Computed values

formula; space group; system; theory; remark; calculated min. direct gap [eV]; measured
bromellite (BeO); -; (10-10) facet, thickness t = 18.7 Å; DFT-PBE; doubtful; 6.660; bulk BeO (P63mc): band gap 10.6 eV
(11-20) wurtzite CdTe surface; -; thickness t = 4.6 Å; HSE06@PBE; -; 2.972; CdTe (P63mc): band gap 1.47 eV (film, UV-Vis absorption)
(010) InAl5P3As3 surface; Cm; thickness t = 12.0 Å; HSE06@PBE; -; 2.255; -
(0001) α-quartz GeO2 surface; -; thickness t = 5.8 Å; PBE0@PBE; -; 4.574; bulk GeO2 (hexagonal, quartz type, P3121): band gap 6.6 eV